r2SCAN+U run on Zn5CoMo6O24 (P-4m2) finished: formation energy = -1.82 eV per atom
HSE06 run on tetragonal Sc2RhIr11Sn2B2 (P4/mmm, tetragonal) finished: calculated band gap = 0.00 eV
r2SCAN run on cubic TiTaFe2 (Fm-3m, cubic) finished: density = 10.29 g/cm³, energy above competing phases = 29 meV/atom, cohesive energy = 5.63 eV/atom, states at Fermi level = 0.51 per eV per atom
r2SCAN run on monoclinic Tc3Mn4Os (Pm, monoclinic) (remark: the magnetic order is undecided) finished: largest atomic moment = 3.46 μB, magnetisation = 0.00 T, size of the spin polarisation at Fermi level = 5 %, lead of parallel spins over the best other order = -1 meV per magnetic atom
r2SCANh run on cubic Ca2RuH6 (Fm-3m, cubic) finished: energy to give off H2 = 2.27 eV per molecule, mass that the first step gives off as H2 = 3.23 %
r2SCAN run on OsNbO4 (Pc) finished: formation energy = -2.02 eV per atom
r2SCAN run on Zr2RuIrB4 (Pmn21) finished: calculated band gap = 0.00 eV
r2SCAN+rVV10 run on orthorhombic NbMoMn3P5 (C222_1, orthorhombic) finished: density = 5.76 g/cm³, energy above competing phases = 81 meV/atom, cohesive energy = 4.74 eV/atom, states at Fermi level = 0.31 per eV per atom
r2SCAN+rVV10 run on orthorhombic HfGeAs2 (Cmc2_1, orthorhombic) finished: volume = 21.0 Å³ per atom
r2SCAN+rVV10 run on cubic AsTeBr (F-43m, cubic) finished: bulk modulus = 25 GPa
r2SCAN run on orthorhombic Mn2CrTeS2 (Ibam, orthorhombic), (021) slab finished: surface energy = 0.44 J/m²
r2SCAN+rVV10 run on VO2(B) finished: volume = 11.2 Å³ per atom [expt.: volume 11.42 Å³/atom (diffraction)]